DFT results

Compound  Space group  Method  V/N [Å3/atom]  observed
Mn2AgTl3Br9  No. 164  r2SCAN+U+rVV10  29  -
Pa2MgO6  No. 58  r²SCAN  15  -
PtBaP  No. 187  r²SCAN  24  -
Cu3KF6  No. 1  r²SCAN  13  -
Zr2ThBa3O9  No. 164  r²SCAN  16  -
PbCrO3  Pm-3m  r2SCAN+U  11  -
Zn8Mg3Sc  No. 160  r²SCAN  16  -
PtLa2Si3  No. 191  r²SCAN  22  -
CsInSnBr4  I4mm  r2SCAN+rVV10  40  -
La12ZnSn3  P4/mmm  r²SCAN  32  -
MnY4S7  No. 8  r²SCAN  22  -
Co2ScGeC  No. 63  r²SCAN  12  -
GdBrCl2  No. 12  r2SCAN+rVV10  32  -
SrI2  Pnma  r2SCAN+rVV10  42  volume = 42.38 Å³/atom (diffraction)
Ir4MnTi3  No. 123  r²SCAN  15  -
U2PaO6  No. 71  r2SCAN+U  14  -
InPd5Ca6  No. 71  r²SCAN  23  -
C3H11N11O3  P-1  r2SCAN+rVV10  9  volume = 9.64 Å³/atom (296 K, diffraction)
MnSi2  I4/mmm  r²SCAN  12  -
CdAg2Cl4  No. 121  r2SCAN+rVV10  26  -
La2OSe2  No. 14  r²SCAN  25  -
GaPdSc  No. 194  r²SCAN  17  -
Cd(H2PO4)2·2H2O  No. 14  r2SCAN+rVV10  9  -
HfAc2Rb2S6  No. 12  r2SCAN+rVV10  32  -
Ta6Mo5Sb  Immm  r²SCAN  17  -
In2Ba3Si3  No. 63  r²SCAN  30  -
Rh4PdBe5  P4/mmm  r²SCAN  11  -
LaSbTe  I4/mmm  r2SCAN+rVV10  31  -
ordered Cs0.5Rb0.5SH  No. 6  r2SCAN+rVV10  28  -
SrPH  No. 160  r²SCAN  21  -
TlSr3NiO6  C2/c  r2SCAN+U  14  -
Ce3TlCs4Se8  No. 166  r2SCAN+rVV10  34  -